Calculated properties

formula	symmetry	system	theory	remark	result	experiment
BaPbSO6	F-43m	-	PBE	-	lattice constant a 8.304 Å; density 5.482 g/cm³; mean distance to the nearest neighbour 1.900 Å; shortest distance between two atoms 1.664 Å	-
MgZn2O3(010) slab	Imm2	9.8-Å-thick slab	HSE06@PBE	-	electron affinity 4.24 eV	-
ordered GeS0.5Se1.5	-	neutral missing Se atom (VSe) (site 1 of 3) in a sheet, 36-atom supercell, elemental reference states	PBEsol	-	defect formation energy 0.21 eV	-
LiI	Fm-3m	-	PBEsol	-	volume 25.9 Å³ per atom	volume 27.00 Å³/atom (diffraction)
Co2Ni2CuPd3	Pmm2	-	PBEsol	doubtful: it includes the strain energy of another functional's geometry	energy of mixing from CoNiCu2 and CoNiPd2 in the Pmm2 structure -22.36 meV/atom	-
Pd2GeSi	Pmc21	(010) surface, 6.3 Å film	r²SCAN	-	work function 4.32 eV	-
ordered Cd0.5Mg0.5Te(11-20) slab	P3m1	4.6-Å-thick slab	PBE	-	ionization potential 5.79 eV	-
Pt2Mo-type VNi2	Immm	(001) surface, 11.1 Å film	r²SCAN	doubtful: it includes the strain energy of another functional's geometry	surface energy 3.00 J/m²	-
GeSi9	R3m	Bi substituting for Ge, 1 in 4	SevenNet-l3i5 (machine-learned potential)	-	substitution energy 1.78 eV	-
ScTaO4	C2/c	neutral missing Sc atom (VSc), 24-atom supercell, elemental reference states	SevenNet-0+D3(BJ) (machine-learned potential)	-	defect formation energy 13.98 eV	-
Sr2MgB2O6(100) slab	C2/m	8.0-Å-thick slab	HSE06@PBE	-	electron affinity 0.97 eV	-
GaAl7	R-3m	(11-20) surface, 4.1 Å film	LDA	-	surface energy 1.08 J/m²	-
Mo2S3Te	P3m1	Sb substituting for Te, 1 in 4	PBE+D3(BJ)	-	lattice constant a 3.212 Å; lattice constant c 12.49 Å; mean distance from the doped site to its 3 nearest neighbours 2.794 Å; change in volume per atom -0.648 %	-
InAlPAs	P3m1	(11-20) surface, 4.1 Å film	PBEsol	-	electron affinity 3.76 eV	-
SrNi2As2	I4/mmm	(100) surface, 8.3 Å film	PBE	-	surface energy 0.76 J/m²	-
YAl3N4	P3m1	(11-20) surface, 8.2 Å film	MACE-MPA-0 (machine-learned potential)	-	surface energy 1.02 J/m²	-
GeBiSbTe4	R3m	isolated sheet, layer count 1	LDA	doubtful: it includes the strain energy of another functional's geometry	cleavage energy 0.28 J/m²	-
LiAlO2	P41212	(001) surface, 9.4 Å film	HSE06@PBE	-	electron affinity 2.15 eV	-
kesterite-type Cu2ZnSnSe4	-	Pb substitutional on Cu (PbCu) (site 1 of 2), 1 of 8 replaced	PBE	-	lattice constant a 5.875 Å; lattice constant c 11.68 Å; mean distance from the doped site to its 4 nearest neighbours 2.903 Å; change in volume per atom 4.938 %	-
rock-salt AlAs	-	-	GFN1-xTB (tight binding)	-	shear modulus (Hill average) 32.44 GPa; Young's modulus (Hill average) 87.06 GPa; elastic constant C11 200.4 GPa; elastic constant C12 37.43 GPa; elastic constant C44 15.53 GPa; Poisson's ratio (Hill average) 0.342	AlAs (F-43m): shear modulus 42.4 GPa, Young's modulus 116 GPa; AlAs (zincblende, F-43m): Poisson's ratio 0.3
SnPbGe2Se4	Pm	+2.25% biaxial strain in the (001) plane, indexed on the ordered cell	rVV10	-	lattice constant a 4.625 Å; lattice constant b 4.242 Å; lattice constant c 11.50 Å	-
ordered Zr0.5Hf0.5N(110) slab	P4/mmm	4.5-Å-thick slab	PBEsol	-	mean distance to the nearest neighbour 2.195 Å; distance between the film's outermost nuclei 2.347 Å; shortest distance between two atoms 2.156 Å	-
In2GaTe2Se	P3m1	neutral missing In atom (VIn) (next to 6 Te), 24-atom supercell, elemental reference states	TPSS	doubtful: it includes the strain energy of another functional's geometry	defect formation energy 0.06 eV	-
H4MnO2Br2	C2/m	-	revTPSS	not the ground state	largest spin moment on one atom 4.450 μB	-